Within r²SCAN, CaH2O2 [P-3m1] is found to have a formation energy of -2.02 eV atom⁻¹. Measurements on it find a formation enthalpy of -987 kJ/mol, or -2.05 eV/atom (298 K). Within HSE, CeCu2Si2 [I4/mmm] is found to have a formation energy of -0.65 eV atom⁻¹. Within rev-vdW-DF2, calcite-type CCoO3 is found to have a formation energy of -1.19 eV atom⁻¹. Experimentally, it has a formation enthalpy of -172.39 kcal/mol, or -1.4951 eV/atom (298 K). Within revPBE, sulvanite (Cu3S4V) is found to have a formation energy of -0.58 eV atom⁻¹. Within GGA-PBEsol, hexagonal PbPt is found to have a formation energy of -0.20 eV atom⁻¹. Measurements on it find a formation enthalpy of -69.39 kJ/mol (high-temperature direct synthesis calorimetry). Within PBE+D3, Li2CdGeS4 [Pmn21] is found to have a formation energy of -0.90 eV atom⁻¹. Heusler NbNi2Sn was studied in HSE06, corrected for spin-orbit coupling, where its formation energy equals -0.28 eV atom⁻¹. Within revPBE, sillenite-type Bi12GeO20 is found to have a formation energy of -1.12 eV atom⁻¹. B6Ce [Pm-3m] was studied in r2SCAN+D3, where its formation energy equals -0.58 eV atom⁻¹. When it is measured, the formation enthalpy is -0.52038 eV/atom (298 K). K4Nb6O17 [Pna2_1] was studied in r2SCAN0, where its formation energy equals -2.83 eV atom⁻¹. 2H-WSe2 [P63/mmc] was studied in GGA-PBEsol, where its formation energy equals -0.60 eV atom⁻¹. Measurements on it find a formation enthalpy of -0.6571 eV/atom (298.15 K, third-law evaluation of vapour pressures at 1173-1423 K, uncertainty 10 kJ/mol, Knudsen effusion). double perovskite AgBr6Cs2Tl was studied in PBE0, where its formation energy equals -1.16 eV atom⁻¹. Within r2SCANh, monoclinic GeP is found to have a formation energy of -0.03 eV atom⁻¹. Measurements on it find a formation enthalpy of -21 kJ/mol, or -0.109 eV/atom (298.15 K). RhSi [P2_1/c] was studied in GGA-PBE, where its formation energy equals -0.80 eV atom⁻¹. As measured, RhSi (P213) has a formation enthalpy of -122.17 kJ/mol. Pb3Zr5 [P6_3/mcm] was studied in rVV10, where its formation energy equals -0.18 eV atom⁻¹. As measured, Pb3Zr5 (P63/mcm) has a formation enthalpy of -404 kJ/mol (give or take 0.032, by direct synthesis calorimetry). Within r2SCAN+D4, Br9Cs3Sb2 [P-3m1] is found to have a formation energy of -1.34 eV atom⁻¹.